With WC, we obtain for AlB2-type niobium diboride (uniaxial ε_[1-100] = +1.5%, ε⊥ = 0) a N(E) within ~0.2 eV of EF of 0.344 states/eV per atom and a mean carrier speed at the Fermi energy of 8.034 10⁵ m/s. Calculations on Ba8Sb4OH2 (space group I4/mmm) (+1.2% isotropic strain within the (001) plane) with GGA-PBEsol yield a harmonic mean of the directional hole effective masses of 0.273 m_e, an E_strained − E_unstrained of 2.322 meV/atom and an average in-plane stress (tensile positive) of 0.927 GPa. Calculations on Sn4C3Ge (space group Pmm2) with rev-vdW-DF2 yield a theoretical density of 6.331 g/cc, a nearest-neighbor distance averaged over all atoms of 2.250 Å, a unit-cell edge length a of 3.032 Å, a length of lattice vector b of 3.498 Å, a unit-cell parameter c of 14.43 Å and a mean first-shell distance at the Sn site of 2.375 Å. Calculations on Sn3GeSi2 (space group P3m1) (+1% isotropic strain within the (10-10) plane) with GFN1-xTB (tight binding) yield an E_strained − E_unstrained of 1.683 meV/atom and an average in-plane stress (tensile positive) of 0.972 GPa. Calculations on LuPt2Ni2In4 (space group P63/mmc) with GGA-PBE yield a unit-cell edge length a of 4.513 Å and a unit-cell parameter c of 19.55 Å. Calculations on MnVAs2Br2 (space group Pm) with GGA-PBE yield a magnetization M of 0.67 μ_B/atom. With GGA-PBEsol, we obtain for Li2GaAlO4 (space group C2/m) a me* of 0.47 m_e. Calculations on K5CuSe3 (space group P-62m) with GGA-PBEsol yield a lowest zone-center optical phonon frequency (negative if imaginary) of 36.77 1/cm. Calculations on GeSi3O8 (space group C2) (+1.2% isotropic strain within the (001) plane) with r²SCAN yield a harmonic mean of the directional hole effective masses of 2.369 m_e. Calculations on defect chalcopyrite cadmium gallium selenide (space group I-4) with r²SCAN yield an average volume per atom of 26.1 Å3/atom. As measured, it has a volume of 25.28 Å³/atom (diffraction). Calculations on Zn3SSeTe (space group Cm) with GGA-PBE yield an average volume per atom of 24.1 Å3/atom. Calculations on Ga3NPAs (space group P3m1) with GGA-PBE yield an E_f of -0.16 eV/atom. Calculations on MgCuO2 (space group P-6m2) with PET-OMat-S (machine-learned potential) yield a lowest zone-center optical phonon frequency (negative if imaginary) of 184.6 1/cm. With PET-OMAD-S (machine-learned potential), we obtain for Ag3Cl2Br (space group I4/mmm) a Hill shear modulus of 8.48 GPa, a VRH Young's modulus of 24.18 GPa, a C11 of 64.17 GPa, a C12 of 53.09 GPa, a C13 of 42.93 GPa and a C33 of 79.76 GPa. Calculations on Mg2Zn3O5 (space group Cm) with SevenNet-0 (machine-learned potential) yield a lowest zone-center optical phonon frequency (negative if imaginary) of 110.6 1/cm. Calculations on HfZr2TiO8 (space group P2) (P2 ordering, 75% unlike pairs) with SevenNet-0+D3(BJ) (machine-learned potential) yield an E_f of -3.34 eV/atom.